First-principles data

| Crystal | Space group | Theory | Volume [Å³/atom] | experiment |
|---|---|---|---|---|
| orthorhombic LaScO3 | - | DFT (r2SCAN) | 13 | volume 13.31 Å³/atom (diffraction) |
| Li3AsO4 | Pmn21, orthorhombic | DFT (r2SCAN) | 10 | - |
| K4CoMo3O12 | P-1 | r2SCAN+U | 18 | - |
| Hg2Ni2OF6 | Fd-3m | r2SCAN+rVV10 | 12 | volume 12.51 Å³/atom (diffraction) |
| Sc5O7 | C2/m, monoclinic | r2SCAN+rVV10 | 12 | - |
| LiBiO3 | Pccn, orthorhombic | r2SCAN0 | 11 | - |
| CuGa2Te4 | I-42m | DFT (r2SCAN) | 29 | - |
| Cu2MnTe2 | F-43m, cubic | DFT (r2SCAN) | 22 | - |
| HfAg | Cmcm, orthorhombic | DFT (r2SCAN) | 20 | - |
| Rb2ZnSnTe4 | I-42m | hybrid DFT (HSE06) | 36 | - |
| FeO | C2/c, monoclinic | r2SCAN+U+rVV10 | 10 | FeO (R-3m): volume 10.04 Å³/atom (12 K, diffraction) |
| In4S5 | C2/m, monoclinic | DFT (r2SCAN) | 24 | - |